Computed values

| Crystal | Symmetry | System | Method | Remark | E$_{vac}$ − E$_{CBM}$ [eV] | measured |
|---|---|---|---|---|---|---|
| InTe | R3m, #160 | two-dimensional crystal, 2 layers thick | PBE+D3(BJ) | - | 4.04 | - |
| WMoSe3Te | C2/m | sheet, 2 layers | r²SCAN+D3(BJ) | - | 3.66 | - |
| SrTiNi2Sb2 | R3m | (11-20) surface, 8.6 Å film | PBE | - | 3.55 | - |
| ordered InSe$_{0.75}$S$_{0.25}$ | C2/m, #12 | two-dimensional crystal, 1 layer thick | PBEsol+D3 | doubtful | 4.19 | - |
| B3 AlP | - | (110) surface, thickness t = 17.4 Å | TPSS | - | 4.48 | - |
| InBP$_2$ | R3m, #160 | (11$\bar{2}$0) surface, thickness t = 5.4 Å | PBEsol | - | 4.09 | - |
| ordered InP$_{0.4}$As$_{0.6}$ | R3m, #160 | (11$\bar{2}$0) surface, thickness t = 6.5 Å | r2SCAN | - | 4.40 | - |
| GeS$_2$ | - | two-dimensional crystal | r2SCAN | - | 4.08 | - |
| R-Nb2O5 | C2/m | (100) surface, 6.4 Å film | HSE06@PBE | - | 3.10 | Nb2O5 (phase not stated): electron affinity 4.25 eV |
| MgSiO$_3$ | C2/m, #12 | (001) surface, thickness t = 11.0 Å | PBEsol | - | 3.45 | - |
| ordered Mg$_{0.25}$Cd$_{0.75}$S$_{0.5}$Te$_{0.5}$ | R3m, #160 | (11$\bar{2}$0) surface, thickness t = 10.8 Å | r2SCAN | - | 3.92 | - |
| In4TeSeS2 | Cm | sheet, 1 layer | r²SCAN+D4 | doubtful | 4.04 | - |
| LiGaSe$_2$ | R3m, #160 | (11$\bar{2}$0) surface, thickness t = 6.1 Å | LDA | - | 4.72 | - |
| Al$_6$P$_3$As$_2$Sb | C2, #5 | (100) surface, thickness t = 18.0 Å | PBE | - | 4.46 | - |
| AlInGaPSb$_2$ | C222$_1$, #20 | (110) surface, thickness t = 11.5 Å | LDA | - | 3.89 | - |
| CdBiS$_2$Cl | Pnma, #62 | (001) surface, thickness t = 6.3 Å | LDA | - | 4.65 | - |
| alpha-As$_2$Te$_3$ | C2/m, #12 | two-dimensional crystal, 2 layers thick | r²SCAN+D3(BJ) | - | 4.20 | - |
| In2TeS | Pmn21 | (100) surface, 6.3 Å film | PW91 | - | 4.72 | - |
| MgCdICl3 | - | sheet | LDA | - | 3.70 | - |
| SnPtS$_2$Se$_2$ | Pm, #6 | two-dimensional crystal, 1 layer thick | LDA | doubtful | 4.84 | - |
| 4H-ZnS | P63mc | (11-20) surface, 3.8 Å film | PBEsol | - | 3.18 | ZnS (cubic, F-43m): electron affinity 3.9 eV (298 K) |
| BP | P6$_3$/mmc, #194 | two-dimensional crystal, 3 layers thick | LDA | - | 5.30 | - |
| wurtzite InAs | - | (11$\bar{2}$0) surface, thickness t = 10.7 Å | r²SCAN+D3(BJ) | - | 4.11 | InAs (F-43m): electron affinity 4.9 eV |
| AlVO$_4$ | I$\bar{4}$m2, #119 | (100) surface, thickness t = 5.5 Å | PBEsol | - | 6.60 | - |
| ordered Mg$_{0.25}$Cd$_{0.5}$Zn$_{0.25}$S | P3m1, #156 | (11$\bar{2}$0) surface, thickness t = 8.0 Å | PW91 | - | 3.71 | - |
| ordered Sn$_{0.5}$Ge$_{0.5}$O$_2$ | I4$_1$md, #109 | (110) surface, thickness t = 9.4 Å | PBEsol+D3 | - | 6.52 | - |
| K$_2$SnTe$_3$ | Cmce, #64 | (001) surface, thickness t = 4.4 Å | PBE | - | 3.93 | - |
| 3C-SiC | F$\bar{4}$3m, #216 | (110) surface, d$_{slab}$ = 12.4 Å, hydrogen termination | r2SCAN | - | 3.05 | - |
| SbBr$_3$ | R$\bar{3}$, #148 | two-dimensional crystal, 1 layer thick | r²SCAN+D3(BJ) | - | 3.79 | - |
| MgZnO2 | R-3m | (11-20) surface, 4.5 Å film | PBE | - | 3.76 | - |
| CdGeCl$_6$ | - | two-dimensional crystal | PBE | - | 4.94 | - |
| As4S3Se3 | Cm | sheet, 1 layer | r²SCAN+rVV10 | doubtful | 4.22 | - |